Simulation summary

hcp Gd (space group P63/mmc) was studied in r²SCANh, where its elastic modulus C33 equals 85.6 GPa, its elastic modulus C44 equals 24.9 GPa and its elastic modulus C66 equals 27.5 GPa. Experimentally, Gd (P63/mmc) has a C33 of 71.2 GPa (hexagonal, single crystal, 298 K) and a C44 of 20.8 GPa (hexagonal, single crystal, 298 K).
monoclinic KEuGeS4 (space group P21) was studied in LAK, where its spin contribution to the Eu magnetic moment equals 6.39 μ_B.
Within optB88-vdW, Reuss's bound, as under hydrostatic pressure, NaNO2 (space group Imm2) is found to have a bulk modulus B0 of 28 GPa. Measurements on NaNO2 (Imm2) find a bulk modulus of 21.9 GPa (single crystal, X-ray diffraction in a diamond anvil cell).
AlB2-type uranium diboride was studied in r²SCAN-L, where its cell length a equals 3.091 Å and its lattice constant c equals 4.042 Å. In the lab, UB2 (P6/mmm) shows a = 3.129, c = 3.989 Å (hexagonal).
orthorhombic silver niobate (space group Pbcm) was studied in PBE+D3, where its calculated Eg equals 1.8 eV. Experimentally, it has an optical gap of 2.8 eV (roughly, at an unstated temperature, by optical absorption, on a polycrystal).
Within rev-vdW-DF2, monoclinic CsCdInTe3 (space group C2/c) is found to have a volume per atom of 41 Å3/atom. Experiment gives CsCdInTe3 (C2/c) a volume of 39.58 Å³/atom (293 K, diffraction).
Within RPBE, orthorhombic Ba4B11O20F (space group Cmc21) (remark: it relaxed far from the starting structure) is found to have a formation enthalpy of -2.6 eV/atom.
Within DFT (r2SCAN), α-manganese sulfide is found to have a volume per atom of 17 Å3/atom. Experimentally, it has a volume of 17.82 Å³/atom (diffraction).
antifluorite potassium selenide was studied in hybrid DFT (HSE06), where its volume per atom equals 38 Å3/atom. Measurements on it find a volume of 37.69 Å³/atom (diffraction).
Within MACE-MPA-0 (a learned potential that was trained on PBE), at its own relaxed structure and not DFT's, hexagonal Lu5Si3 (space group P63/mcm) is found to have a formation enthalpy of -0.7 eV/atom.
orthorhombic Ba3Dy2P4S16 (space group Pbcn) was studied in LAK, where its formation enthalpy equals -1.4 eV/atom.
Within HSE06+D3, zinc-blende AlP (space group F-43m) is found to have a static k value of 9. In the lab, AlP (F-43m) shows a static permittivity of 10.2 (approximate value).
Ge (germanium) was studied in HSEsol, where its cell length a equals 5.633 Å. Experiment gives it a = 5.658 Å (diamond cubic, high purity).
Within AM05, MgNi3C (space group Pm-3m) is found to have a cell length a of 3.770 Å. Measurements on it find a = 3.812 Å (powder).
α-sodium antimony disulfide was studied in HSEsol, where its calculated Eg equals 1.4 eV. Experiment gives it a band gap of 1.73 eV (monoclinic, powder, 300 K, UV-Vis diffuse reflectance).
Within MACE-MPA-0 (a learned potential that was trained on PBE), at its own relaxed structure and not DFT's, cubic KH (potassium hydride) (space group Fm-3m) is found to have a volume per atom of 23 Å3/atom. Experiment gives it a volume of 23.15 Å³/atom (diffraction).